{"compound": "FePt2Ni5", "space_group": "P4/mmm", "system": "+0.75% biaxial strain in the (001) plane", "method": "DFT (LDA)", "calculated band gap [eV]": 0.0}
{"compound": "arsenopyrite FeAsS", "system": "-3% (100) biaxial strain", "method": "DFT-PBE", "remark": "doubtful", "hole mass (harmonic mean over directions) [m_e]": 0.948, "energy relative to the unstrained cell [meV/atom]": 34.66, "mean in-plane stress, positive in tension [GPa]": -13.45}
{"compound": "Lu₂S₃", "space_group": "R3̄c", "system": "uniaxially strained by +2% along [112̄0]", "method": "rSCAN", "remark": "doubtful", "mean electron mass [electron masses]": 0.94}
{"compound": "CaTiO₂Se", "space_group": "P4/mmm", "method": "DFT-PBE", "lowest optical phonon at the zone centre (negative if imaginary) [cm⁻¹]": -326.8}
{"compound": "ScYTi₂O₆", "space_group": "R32", "system": "pressure: 4.5 GPa", "method": "DFT-r2SCAN", "net moment [μB per atom]": 0.2}
{"compound": "Cs₃CoBr₅", "space_group": "I4/mcm", "system": "+2% (001) biaxial strain", "method": "DFT (LDA)", "net moment [μB per atom]": 0.3}
{"compound": "ordered Zr₀.₇₅Ti₀.₂₅O₂", "space_group": "Amm2", "system": "pressure: 8 GPa", "method": "SevenNet-0 (machine-learned potential)", "volume [Å³ per atom]": 11}
{"compound": "TaMoSe4", "space_group": "P-6m2", "system": "+1% biaxial strain in the (0001) plane", "method": "PBE+D3(BJ)", "density of states within about 0.2 eV of the Fermi level [states/eV per atom]": 0.428, "energy relative to the unstrained cell [meV/atom]": 2.489, "mean in-plane stress, positive in tension [GPa]": 2.025}
{"compound": "delafossite CuInO₂", "method": "PET-MAD-S 1.6 (machine-learned potential)", "elastic constant C44 [GPa]": 17.67, "Poisson's ratio (Hill average)": 0.375, "longitudinal speed of sound in a polycrystal [km/s]": 5.346, "transverse speed of sound in a polycrystal [km/s]": 2.388, "elastic Debye temperature [K]": 335.6}
{"compound": "Mn₆Mg₂CN", "space_group": "P4/mmm", "method": "DFT-PBE", "net moment [μB per atom]": 1.0}
{"compound": "Mo4Se3Te5", "space_group": "Pm", "system": "-3% biaxial strain in the (001) plane", "method": "GLLB-SC", "remark": "doubtful", "hole mass (harmonic mean over directions) [m_e]": 0.707}
{"compound": "Mg₃Sb₂", "space_group": "P3̄m1", "measured": "band gap 0.82 eV (α, 298 K)", "method": "DFT (LDA)", "remark": "doubtful: the gap is so narrow that the bands may be crossed or inverted", "calculated band gap [eV]": 0.1}
{"compound": "PdPt₅Ge₃", "space_group": "Amm2", "system": "pressure: 12 GPa", "method": "PET-MAD-S 1.6 (machine-learned potential)", "volume [Å³ per atom]": 15}
{"compound": "MoW3S2Se6", "system": "sheet, +2% biaxial strain in its plane", "method": "DFT-PBEsol", "remark": "doubtful", "ionization potential [eV]": 5.6}
{"compound": "ordered AlP₀.₅As₀.₅", "space_group": "Pmn2₁", "system": "constrained to the Ga₂PAs lattice", "method": "DFT-PBEsol", "hole mass (harmonic mean over directions) [m_e]": 0.345}
{"compound": "Al₃NPAs", "space_group": "Cm", "method": "MACE-MPA-0 (machine-learned potential)", "energy of formation [eV per atom]": -0.6}
{"compound": "K₆MnSe₄", "space_group": "P6₃mc", "system": "in the ferromagnetic phase", "method": "DFT (LDA)", "net moment [μB per atom]": 0.5}
{"compound": "CaMg₂Sb₂", "space_group": "P3̄m1", "system": "uniaxially strained by -0.5% along [112̄0]", "method": "DFT-PBE", "mean transverse strain [%]": 0.130}
{"compound": "monoclinic K₂SnBr₆", "measured": "formation enthalpy -1214 kJ/mol, or -1.398 eV per atom (at 298 K, by solution calorimetry)", "method": "DFT-PBEsol", "remark": "doubtful: it includes the strain energy of another functional's geometry", "energy of formation [eV per atom]": -1.5}
{"compound": "CaSnPbCl₆", "space_group": "P312", "system": "-2.4% (0001) biaxial strain", "method": "DFT-PBEsol", "lattice constant a [Å]": 6.902, "lattice constant c [Å]": 6.287, "density [g/cm³]": 3.704, "mean distance to the nearest neighbour [Å]": 2.752, "shortest distance from Ca to its first shell of neighbours [Å]": 2.729, "longest distance from Ca to its first shell of neighbours [Å]": 2.729}
{"compound": "stannite Cu₂MnSnS₄", "measured": "ordered moment 4.28 μB (for Mn, at 2 K, by neutron diffraction, on a single crystal)", "method": "DFT-PBEsol", "density of states within about 0.2 eV of the Fermi level [states/eV per atom]": 0.151, "spin polarisation near the Fermi level [%]": 21.04, "largest spin moment on one atom [μB]": 3.988}
{"compound": "Hg₂AsCl", "space_group": "P3m1", "method": "MACE-MPA-0 (machine-learned potential)", "remark": "without LO-TO splitting", "top optical phonon [cm⁻¹]": 186}
{"compound": "HfTiSe₂Te₂", "space_group": "P3m1", "method": "PBE+D3(BJ)", "calculated band gap [eV]": 0.0}
{"compound": "SiSSe", "space_group": "P3m1", "method": "optB88-vdW", "calculated band gap [eV]": 0.7}
{"compound": "HfZr₂SiO₈", "space_group": "P4̄m2", "method": "DFT-PBE", "volume [Å³ per atom]": 11}
{"compound": "KLaSn₂O₆", "space_group": "P4/mmm", "method": "DFT-PBEsol", "mean electron mass [electron masses]": 0.21}
{"compound": "ordered AlAs₀.₅Sb₀.₅", "space_group": "Ima2", "method": "SevenNet-0 (machine-learned potential)", "bulk modulus [GPa]": 56}
{"compound": "BaSrZrSnO₆", "space_group": "P4/nmm", "method": "DFT-PBEsol", "energy of formation [eV per atom]": -2.8}
{"compound": "α-LiAlO₂", "space_group": "R3̄m", "method": "GW (G0W0 from PBEsol)", "calculated smallest direct gap [eV]": 9.028}
{"compound": "Hf2ZrCN2", "space_group": "Imm2", "method": "PET-OMAD-S (machine-learned potential)", "energy of formation [eV per atom]": -1.7}
{"compound": "ZrSnSe₄", "system": "isolated sheet, biaxial strain ε∥ = +2.4%", "method": "DFT-r2SCAN", "ionization potential [eV]": 6.4}
{"compound": "KBe₂BO₃F₂", "space_group": "R3̄c", "system": "uniaxially strained by +2.4% along [0001]", "measured": "unstrained KBe2BO3F2 (R-3c): volume 11.75 Å³/atom (291 K, diffraction)", "method": "DFT-PBEsol", "volume [Å³ per atom]": 12}